Calculated properties

According to rigid-ion Morse (force field), scheelite ZrGeO₄ (under uniaxial strain of +2.25% in the [001] direction) has a volume of 10.7 Å^3/atom. Measurements on unstrained ZrGeO4 (I41/a) find a volume of 10.41 Å³/atom (diffraction).

According to DFT-PBEsol, FeAl in Pm-3m (+2% uniaxial strain along [001]) has a volume of 11.6 Å^3/atom. In the lab, unstrained FeAl (Pm-3m) shows a volume of 12.32 Å³/atom (diffraction).

At the DFT (r2SCAN) level, Si5C3 in Cm (-0.8% biaxial strain in the (001) plane) shows a density of electronic states g(E) within roughly 0.2 eV on either side of the Fermi level of 0.108 states/eV per atom, an E_strain of 1.547 meV per atom and a mean biaxial stress (tension positive) of -2.155 GPa.

At the DFT-PBE level, HfZnMgSiO₆ in R3, No. 146 shows a volumetric mass density of 6.332 g/cm3, a nearest-neighbor distance averaged over all atoms of 1.891 Å, a lattice constant a of 5.094 Å, a unit-cell edge length c of 13.73 Å and an average distance from the Hf site to its 6 nearest neighbors of 2.096 Å.

According to PET-MAD-S 1.6 (machine-learned potential), Pb₂CGe in R3m, No. 160 has a bulk modulus B of 54 GPa.

According to DFT-PBE, Cd₆S₅Se in Cm, No. 8 has an effective mass of electrons of 0.12 m0.

According to DFT (LDA), InScY₆N₈ in C2/m, No. 12 has a hole effective mass (harmonic mean over directions) of 0.510 m0.

According to DFT-PBE, SnC2Si9 in P3 has a hole effective mass (harmonic mean over directions) of 0.324 m0.

At the MACE-MPA-0 (machine-learned potential) level, RhCo3 in Pmm2 shows a volume of 11.9 Å^3/atom.

At the PW91 level, Pt₃Fe in P4/mmm, No. 123 (at a pressure of 6 GPa) shows a density of electronic states g(E) within roughly 0.4 eV on either side of the Fermi level of 0.980 states/eV per atom and a maximum local spin moment of 3.121 μB. In experiments on Pt3Fe (phase not stated) at ambient pressure, the ordered moment is 3.3 μB (for Fe).

According to DFT-PBE, PbMnBaAs in Imm2, No. 44 has a volumetric mass density of 6.871 g/cm3, a nearest-neighbor distance averaged over all atoms of 2.928 Å, a lattice constant a of 4.125 Å, a lattice parameter b of 4.369 Å, a unit-cell edge length c of 25.45 Å and an average As-site bond length (first coordination sphere) of 3.071 Å.

According to CHGNet 0.3.0 (machine-learned potential), V₃GeS₄O in P-6m2, No. 187 has a bulk modulus B of 84 GPa.